Relaxed structures from a DFT study of Br on S's site in MoS2 (R3m)

They can include metastable forms and reference structures, such as a clean host or a free molecule. Learned potentials proposed many of the starting structures, and made any amorphous part.

A periodic cell (BrMo16S31, charge -1, net moment 2 μB), relaxed in DD-RSH-CAM with forces of up to 0.13 eV/Å left:
48
Lattice="6.3508 -3.6667 -6.1949 0 7.3333 -6.1949 6.3508 3.6667 6.1949" pbc="T T T"
S 6.33 3.657 -7.659
S 11.101 6.408 -7.746
Mo 8.005 4.623 -6.254
Mo 6.356 1.75 -6.195
Mo 9.516 1.81 -6.185
Mo 4.695 4.633 -6.202
Mo 6.334 7.341 -6.18
S 6.338 -1.858 -4.668
S 4.743 0.872 -4.665
S 3.133 3.666 -4.673
S 9.527 3.667 -4.681
S 1.563 6.407 -4.671
S 7.947 6.421 -4.677
S 11.098 6.401 -4.688
S 7.943 0.88 -4.648
S 4.737 6.44 -4.649
Br 6.27 3.616 -4.287
S 7.915 -0.881 -1.564
S 3.188 7.299 -1.565
S 6.347 7.315 -1.551
S 4.744 -0.901 -1.537
S 3.17 1.83 -1.531
S 6.336 1.826 -1.518
S 9.508 1.84 -1.547
S 12.696 1.824 -1.54
S 1.579 4.559 -1.54
S 4.745 4.573 -1.519
S 7.929 4.575 -1.53
S 11.097 4.57 -1.535
S 9.506 7.319 -1.533
S 7.932 10.078 -1.542
Mo 3.16 0.001 0.003
Mo 9.51 0.004 -0.022
Mo 1.582 2.734 0.003
Mo 4.756 2.744 0.011
Mo 7.923 2.748 0.002
Mo 11.1 2.733 -0.007
Mo 6.344 5.488 0.001
Mo 9.505 5.477 0.006
Mo 4.76 8.228 -0.025
Mo 7.915 8.24 -0.012
Mo 6.338 10.987 -0.017
S 3.161 1.825 1.543
S 6.344 1.833 1.546
S 9.516 1.819 1.527
S 4.758 4.577 1.544
S 7.923 4.574 1.542
S 6.334 7.331 1.525
